Simulation summary

LaCu2GaGe [P4/nmm], (1 0 0)-oriented surface, film 8.4 angstroms in thickness by PBEsol → density of states within about 0.2 eV of the Fermi energy 0.764 states/eV per atom
CaCuSb [P63/mmc] by HSE06 → density of states within about 0.4 eV of the Fermi energy 0.058 states/eV per atom
CsNaHgF6 [P312], (11-20) surface, 8.9 Å film by HSE06 (remark: doubtful: this k-mesh is coarse for a metal) → valence band maximum below the vacuum level 8.23 eV
Ru3Rh2Co5 [P3m1], Fe on the Ru site (site 3 of 3), 11.1% Fe substitution by PBEsol (remark: doubtful) → density of states within about 0.4 eV of the Fermi energy 1.163 states/eV per atom, degree of spin polarisation around EF -5.19 %, total magnetization of the cell 16.87 μ_B, maximum spin magnetic moment on a single atom 1.998 μ_B
In3PSb2 [Cm], (0 1 0)-oriented surface, film 13.4 angstroms in thickness by optPBE-vdW → valence band maximum below the vacuum level 4.77 eV
FePd2Ni5 [I4/mmm] by PBEsol → V/N 11.6 Å³/atom
A15 Nb3Sn [Pm-3n] by r2SCAN → formation enthalpy -0.23 eV per atom; vs measured: NbSn0.3333 (alloy, Pm-3n): formation enthalpy -21.59 kJ/mol (298 K, Knudsen effusion mass spectrometry at high temperature)
Cd4HgS4Te [Imm2], (1 0 0)-oriented surface, film 6.4 angstroms in thickness by HSE06 → electron affinity (EA) 3.95 eV
Ti2FeCoSb2 [I-42d], neutral Fe-on-Co antisite, 24-atom cell, from the pure elements by r2SCAN (remark: doubtful) → defect formation energy 0.92 eV
Sr2ZnSbP [Ima2] by HSE06 → V/N 28.7 Å³/atom
Co3Pt [I4/mmm], (1 0 0)-oriented surface, film 3.6 angstroms in thickness by HSEsol → computed band gap 0.00 eV
HgZnSe2, (100) thin film, approximately 11 Å in thickness, {10-10}-oriented with respect to the parent hexagonal axes by HSE06 → electron affinity (EA) 4.29 eV
CeH2P2O6 [P-3m1], 2D form, layer number N = 1 by LDA → valence band maximum below the vacuum level 6.92 eV
CrMn2Pt [P4/mmm], Cu substituting for Mn, 25% Cu by v2-sregTM (remark: doubtful) → density of states within about 0.4 eV of the Fermi energy 0.542 states/eV per atom, degree of spin polarisation around EF -58.07 %, total magnetization of the cell 3.606 μ_B, maximum spin magnetic moment on a single atom 3.169 μ_B
Na2ThF6 [P321], (10-10) surface, 5.2 Å film by HSE06 → valence band maximum below the vacuum level 9.07 eV
CuBi2S4 [C2/m] by r2SCAN → average nearest-neighbor distance around Cu (CN = 2) 2.263 Å